Simulation summary

r2SCAN gives MgTe (F-43m) (-2% biaxial strain in the (111) plane) a mean atomic volume of 32.9 Å³/atom. In the lab, unstrained MgTe (P63mc) shows a volume of 32.42 Å³/atom (diffraction).
MACE-MPA-0 (machine-learned potential) gives HfSb2 (I4/mcm) a wavenumber of the lowest-lying optical phonon at the Brillouin zone centre (negative if imaginary) of 57.01 cm^-1.
r2SCAN predicts that InGaAsSb (P21/m) (remark: without LO-TO splitting) has a maximum zone-center phonon frequency (no LO-TO splitting) of 217 cm^-1.
HSEsol gives VTaCN (P31m) a computed E_gap of 0.00 eV.
PET-MAD-S 1.6+D3(BJ) (machine-learned potential) gives InSbSeTe2 (C2/m) a Hill-averaged shear modulus G_H of 15.80 GPa, a Hill-averaged Young's modulus of 40.63 GPa and a Poisson's ratio (Hill) of 0.286.
MACE-MPA-0 (machine-learned potential) predicts that PbSrAg4O4 (C2) has a mean atomic volume of 19.0 Å³/atom.
PBEsol gives CdBa2F6 (P-3m1) a wavenumber of the lowest-lying optical phonon at the Brillouin zone centre (negative if imaginary) of -127.0 cm^-1, a mean electronic dielectric constant ε_∞ of 2.749, a long-wavelength index of refraction (isotropic average) of 1.658 and a birefringence (n_e − n_o) of 0.010.
PBEsol predicts that ceria (CeO2) (-0.8% biaxial strain in the (001) plane) has a ρ of 7.322 g/cm^3, a mean nearest-neighbour (NN) spacing of 2.332 Å, a shortest bond length from O to its first coordination sphere of 2.332 Å, a maximum distance from O to its first-shell neighbors of 2.332 Å and an ε_zz (z normal to the (001) plane) of 0.505 %. As measured, unstrained CeO2 (fluorite, Fm-3m) has a density of 7.13 g/cm³.
mBJ predicts that Zn2MgTe3 (P31m) has a computed E_gap of 2.39 eV.
PBEsol gives AlPtSr (P-62m) an elastic stiffness coefficient c33 of 144.7 GPa, an elastic stiffness coefficient c44 of 44.76 GPa, a Poisson's ratio (Hill) of 0.334, an isotropic aggregate V_P of 3.842 km/s, a v_t (polycrystal) of 1.920 km/s and a Debye temperature from elastic wave velocities of 231.8 K.
r2SCAN+SOC gives Pt6NbTi (P4/mmm) an enthalpy of formation of -0.72 eV per atom.
HSE06 gives BaSrCdAs2 (Cmc21) (-3% biaxial strain in the (001) plane) a wavenumber of the lowest-lying optical phonon at the Brillouin zone centre (negative if imaginary) of 62.61 cm^-1.